DFT results

Au3Cu3Pd in R-3; r²SCAN; mean Bader charge (Pd): -0.13 e; mean Bader charge (Cu): 0.28 e; mean Bader charge (Au): -0.24 e
PtAuSe4 in C2/m; r2SCAN+rVV10; interband ε2 (3 eV): 10; interband ε2 (5 eV): 5.2
BaTeSe2 in C222; r2SCAN+rVV10; interband ε2 (0.5 eV): 15; interband ε2 (0.75 eV): 5.7; interband ε2 (1 eV): 5.7; interband ε2 (1.25 eV): 6.6; interband ε2 (1.5 eV): 7.9; interband ε2 (2 eV): 6.8
Mn5Ge3 in I4/mcm; r²SCAN; magnetic moment: 0.00 μB/atom [lab value: MnGe0.6 (alloy, P63/mcm): saturation moment per atom = 1.762 μB (2 K, magnetization isotherm)]